{"formula": "Cs3CuS2", "sg": "R-3c", "case": "(21-31) slab", "xc": "r2SCAN+rVV10", "remark": "may be polar", "surface energy [J/m²]": 0.3}
{"formula": "Ca2ZnN2", "sg": "I4/mmm", "xc": "the study of doping limits (r2SCAN, against HSE06's band edges)", "n-type doping limit below the CBM [eV]": -0.94, "Fermi-level limit for hole doping, measured upward from the top of the valence band [eV]": 0.42, "larger of the n-type and p-type doping limits [eV]": 0.42}
{"formula": "Ta3C", "sg": "R-3m", "xc": "r2SCAN meta-GGA", "atomic volume [Å3/atom]": 15}
{"formula": "Y4Ga3Si", "sg": "Pmm2", "xc": "r2SCAN meta-GGA", "average vacancy-set energy [eV]": 2.18}
{"formula": "cupric oxide", "sg": "P42/mmc", "xc": "r2SCAN meta-GGA", "bulk modulus [GPa]": 167}
{"formula": "SbO(PO4)", "sg": "C2/c", "xc": "HSE06 hybrid DFT", "calculated E_gap [eV]": 4.9}
{"formula": "ZrPdSn", "sg": "Pnma", "xc": "HSE06 hybrid DFT", "calculated E_gap [eV]": 0.0}
{"formula": "strontium orthoborate", "sg": "R-3c", "xc": "r2SCAN+rVV10", "atomic volume [Å3/atom]": 13, "lab value": "volume 13.48 Å³/atom (diffraction)"}
{"formula": "AlSiCN", "sg": "P3m1", "xc": "HSE06 hybrid DFT", "calculated smallest direct band-gap energy Eg,dir [eV]": 5.39}
{"formula": "Ba4ZrO6", "sg": "R-3c", "case": "Sc on Ba's site", "xc": "the study of a defect in HSE06 (with r2SCAN's lattice and size correction)", "EC − ED (HSE06) [eV]": 0.48, "min(ET − EV, EC − ET) for the deepest defect level in HSE06 [eV]": 0.48}
{"formula": "hexagonal Sb2Te", "xc": "rev-vdW-DF2", "density [g/cc]": 6.41, "decomposition energy ΔEd (compound minus competing phases) [meV per atom]": 6, "D(EF) [per eV per atom]": 0.06}
{"formula": "HgInAlS4", "sg": "I-4", "xc": "r2SCAN+rVV10", "net magnetic moment μ [μB/atom]": 0.0}
{"formula": "copper tantalum telluride", "sg": "P-43m", "case": "neutral V_Cu, Cu-rich conditions", "xc": "r2SCAN+rVV10", "ΔEf [eV]": 0.2}
{"formula": "Ba6Mo3O12(SO6)", "sg": "R3", "xc": "HSE06 hybrid DFT", "atomic volume [Å3/atom]": 15}
{"formula": "MnFe14Al", "sg": "Cmmm", "xc": "r2SCAN meta-GGA", "density [g/cc]": 7.50, "decomposition energy ΔEd (compound minus competing phases) [meV per atom]": 37, "cohesion energy [eV atom⁻¹]": 4.52, "D(EF) [per eV per atom]": 0.69}
{"formula": "RhSi", "sg": "Pnma", "xc": "r2SCAN meta-GGA", "remark": "metallic, and in good metals electrons carry most of the heat", "Debye sound velocity [km/s]": 4.01, "maximum speed of sound in any direction [km/s]": 7.48, "speed of the slowest acoustic mode in its slowest direction [km/s]": 2.83, "longitudinal acoustic impedance of the polycrystalline aggregate [MRayl]": 52.9, "κ_min (Cahill, 300 K) [W/m·K]": 1.13}
{"formula": "NaCuO2", "sg": "C2/m", "xc": "HSEsol", "calculated E_gap [eV]": 2.6}
{"formula": "BaBi2O6", "sg": "P-31m", "xc": "HSE06 hybrid DFT", "net magnetic moment μ [μB/atom]": 0.0}
{"formula": "wurtzite-stannite Ag2ZnGeS4", "xc": "HSE06 hybrid DFT", "lowest antisite pair formation energy [eV]": 0.45}
{"formula": "BiTe", "sg": "P-3m1", "xc": "vdW-DF-cx", "atomic volume [Å3/atom]": 34, "lab value": "volume 33.94 Å³/atom (diffraction)"}
{"formula": "Mg2HgCdS4", "sg": "I-4", "xc": "DD-r2SCANH with spin-orbit coupling", "energy by which the lowest direct gap exceeds the band gap with the DD-r2SCANH functional [eV]": 0.00}
{"formula": "AgCdInS3", "sg": "Pna21", "xc": "r2SCAN meta-GGA", "density [g/cc]": 4.79, "decomposition energy ΔEd (compound minus competing phases) [meV per atom]": 1, "cohesion energy [eV atom⁻¹]": 3.19}
{"formula": "MgZn3Te4", "sg": "Pmn21", "xc": "r2SCAN+rVV10", "ionisation energy of a hydrogen-like donor [meV]": 24.4, "donor Bohr radius [Å]": 31.5, "static relative permittivity εr screening a point charge": 9.3}
{"formula": "copper tantalum sulfide", "sg": "I-42m", "xc": "r2SCAN meta-GGA", "modulus of rigidity (G) [GPa]": 23, "Young's modulus (Y) [GPa]": 63}
{"formula": "SrNd2Se4", "sg": "I-42d", "case": "(100) surface", "xc": "r2SCAN+rVV10", "surface energy [J/m²]": 0.8}
{"formula": "MgZr3O", "sg": "Cmcm", "xc": "r2SCAN meta-GGA", "elongation of the equilibrium crystal habit": 1.05, "flatness of the equilibrium crystal habit": 1, "area fraction of the dominant facet family in the Wulff shape [%]": 24, "weighted surface energy of the Wulff shape [J/m²]": 1.621, "energy of formation of a 5 nm nanocrystal [eV atom⁻¹]": -0.896, "Wulff shape sphericity Ψ": 0.95}
{"formula": "CsCl-type LuCd", "sg": "Pm-3m", "xc": "r2SCAN meta-GGA", "bulk modulus [GPa]": 68}
{"formula": "BaCu9Ge4", "sg": "I4/mcm", "xc": "DFT (PBEsol)", "net magnetic moment μ [μB/atom]": 0.0}
{"formula": "SrBi5O9", "sg": "P1", "xc": "r2SCAN+rVV10", "enthalpy of formation [eV atom⁻¹]": -1.5}
{"formula": "CaAuBi", "sg": "F-43m", "xc": "r2SCAN meta-GGA", "enthalpy of formation [eV atom⁻¹]": -0.8}
{"formula": "LiPt3B", "sg": "P-62m", "case": "(10-10) slab", "xc": "r2SCAN meta-GGA", "surface energy [J/m²]": 1.7}
{"formula": "TiAsH", "sg": "P-6m2", "case": "(10-11) slab", "xc": "r2SCAN+rVV10", "surface energy [J/m²]": 1.6}